- Ti₂AlC MAX phase, Au_Ti, 1 out of 16: DFT-r2SCAN lattice parameter a 3.052 Å, lattice parameter c 13.78 Å, ⟨d⟩ from the doped site to its 3 NNs 2.517 Å, relative change in volume per atom 0.246 %
- TaWS₂Te₂ in P6̄m2, no. 187, Nb_Ta, Nb doping level: 25%: r2SCAN+D3(BJ) (remark: doubtful: the cells may differ in a second way, such as a distortion that only some of them made, so their differences needn't come from the stated change) lattice parameter a 3.413 Å, lattice parameter c 13.18 Å, ⟨d⟩ from the doped site to its 6 NNs 2.497 Å, relative change in volume per atom 0.108 %
- M-type gadolinium orthotantalate, Zn_Ta, 1 out of 8: DFT-PBEsol lattice parameter a 6.997 Å, lattice parameter b 10.99 Å, lattice parameter c 5.078 Å, ⟨d⟩ from the doped site to its 4 NNs 1.946 Å, relative change in volume per atom -0.206 %
- PbGeP₂O₈ in C2/c, no. 15, In_Ge, 1 out of 4: DFT-r2SCAN lattice parameter a 16.68 Å, lattice parameter b 5.109 Å, lattice parameter c 8.119 Å, ⟨d⟩ from the doped site to its 6 NNs 2.110 Å, relative change in volume per atom 2.753 %
- cubic perovskite strontium metasilicate, Na_Sr, 1 out of 8: DFT-r2SCAN lattice parameter a 3.644 Å, ⟨d⟩ from the doped site to its 12 NNs 2.571 Å, relative change in volume per atom -1.111 %
- TiRuSi in Pnma, Sb substituting for Si, 25% Sb: DFT-r2SCAN lattice parameter a 6.237 Å, lattice parameter b 3.990 Å, lattice parameter c 7.334 Å, ⟨d⟩ from the doped site to its 9 NNs 2.739 Å, relative change in volume per atom 5.436 %
- Sc₄Ag₂CuAl in R3̄m, no. 166, Mg_Ag, 1 out of 8: DFT-r2SCAN lattice parameter a 4.785 Å, lattice parameter c 23.33 Å, ⟨d⟩ from the doped site to its 14 NNs 3.116 Å, relative change in volume per atom 0.713 %
- Ga₃AlSe₄ in P3m1, no. 156, I_Se (site 5 of 8), 1 out of 24: r2SCAN+D3(BJ) lattice parameter a 3.762 Å, lattice parameter c 32.34 Å, ⟨d⟩ from the doped site to its 3 NNs 2.789 Å, relative change in volume per atom 0.680 %
- wolframite InTaO4 in P2/c, Tl substituting for In, 12.5% Tl: DFT-HSE06 lattice parameter a 4.851 Å, lattice parameter b 5.812 Å, lattice parameter c 5.172 Å, ⟨d⟩ from the doped site to its 6 NNs 2.234 Å, relative change in volume per atom 0.688 %
- Zr4CoP in P4/mcc, Rh substituting for Co, 1 in 4: DFT-r2SCAN lattice parameter a 6.408 Å, lattice parameter c 5.471 Å, ⟨d⟩ from the doped site to its 10 NNs 2.763 Å, relative change in volume per atom 0.988 %
- Pb₅S₃Se₂ in C2/m, no. 12: DFT-HSE06 lattice parameter a 14.18 Å, lattice parameter b 4.275 Å, lattice parameter c 10.49 Å, ρ_calc 7.740 g/cm³, ⟨d_NN⟩ 2.992 Å, β angle of the conventional unit cell 119.5 degrees
- Ag4CdGe2S7 in Cc, Pb substituting for Ge (site 2 of 2), 1 in 4: DFT-r2SCAN lattice parameter a 17.75 Å, lattice parameter b 6.928 Å, lattice parameter c 10.63 Å, ⟨d⟩ from the doped site to its 4 NNs 2.534 Å, relative change in volume per atom 2.805 %
- In₃Ga₃Se₈ in R3̄m, no. 166, Cl_Se (next to 2 Ga and 2 In), 1 out of 16: DFT-r2SCAN lattice parameter a 8.045 Å, lattice parameter c 18.95 Å, ⟨d⟩ from the doped site to its 4 NNs 2.882 Å, relative change in volume per atom 1.176 %
- wattersite (CrHg₅O₆): DFT-r2SCAN lattice parameter a 11.30 Å, lattice parameter b 11.82 Å, lattice parameter c 6.671 Å [lab value: a = 11.274, b = 11.669, c = 6.603 Å (crystal structure determination, on the paper's own axes)]
- Pt₇Cu₅ in C2, no. 5, Au_Pt (site 3 of 5), 1 out of 21: DFT-r2SCAN lattice parameter a 8.934 Å, lattice parameter b 8.137 Å, lattice parameter c 4.670 Å, ⟨d⟩ from the doped site to its 12 NNs 2.757 Å, relative change in volume per atom 0.435 %
- V₃Mo₈ in C2/m, no. 12, Ti_V (site 2 of 2), 1 out of 9: DFT-r2SCAN lattice parameter a 9.840 Å, lattice parameter b 3.111 Å, lattice parameter c 11.18 Å, ⟨d⟩ from the doped site to its 8 NNs 2.715 Å, relative change in volume per atom 0.488 %